Calculated properties

crystal & space group & theory & heat of formation [eV/atom] & lab value \\
\hline
Ga$_{3}$CrO$_{6}$ & Amm2, no. 38 & r2SCAN+U & -2.21 & - \\
La$_{7}$Pt$_{20}$B$_{8}$ & I4/mmm, no. 139 & r2SCAN & -0.92 & - \\
Ti$_{12}$Pt$_{2}$Au$_{4}$C$_{9}$ & R$\bar{3}$m, no. 166 & r2SCAN & -0.85 & - \\
Mg$_{3}$Pt$_{6}$HgGa$_{2}$ & P4/mmm, no. 123 & r2SCAN & -0.73 & - \\
β-MgSO$_{4}$ & - & PBE0 & -2.04 & formation enthalpy -1290 kJ/mol, or -2.22 eV/atom (powder, 298.15 K, HCl solution calorimetry by Ko and Daut) \\
TaC & P6$_{3}$/mmc, no. 194 & r2SCAN & -0.66 & TaC (Fm-3m): formation enthalpy -34.1 kcal/mol (298.15 K) \\
TiMo$_{3}$N$_{4}$ & P6$_{3}$mc, no. 186 & r2SCAN & -0.82 & - \\
Cr2Pa2O11 & R-3m & r2SCAN & -2.70 & - \\
ZnGaAlGeN4 & P21 & r2SCAN & -0.71 & - \\
Zn$_{3}$In$_{6}$P$_{8}$ & I$\bar{4}$m2, no. 119 & r2SCAN+rVV10 & -0.26 & - \\
Be$_{8}$Ge$_{8}$P$_{15}$N & P1, no. 1 & r2SCAN & -0.32 & - \\
Sc$_{2}$ZrW$_{2}$ReOs$_{2}$ & R$\bar{3}$m, no. 166 & r2SCAN & -0.29 & - \\
Ca$_{3}$Ge$_{2}$ & R$\bar{3}$, no. 148 & r2SCAN & -0.68 & - \\
Y$_{10}$O$_{9}$(O$_{2}$)$_{6}$ & P$\bar{1}$, no. 2 & r2SCAN+rVV10 & -3.17 & - \\
Cd$_{4}$PoSe$_{3}$ & I$\bar{4}$2m, no. 121 & r2SCAN & -0.65 & - \\
Ac$_{2}$MgGeO$_{6}$ & Cmc2$_{1}$, no. 36 & HSE06 & -2.82 & - \\